Na2ZrSe3 (C2/m): theory against experiment

Volume
- calculated, GGA-PBE: 24.52 Å³/atom
- calculated, MACE-MPA-0+D3(BJ) (machine-learned potential): 23.27 Å³/atom
- calculated, r2SCAN+rVV10: 23.53 Å³/atom
- calculated, GGA-PBEsol: 23.42 Å³/atom
- calculated, r²SCAN: 23.96 Å³/atom
- calculated, PET-OMAD-S (machine-learned potential): 23.54 Å³/atom
- calculated, HSE: 24 Å³/atom
- lab: 23.81 Å³/atom (diffraction)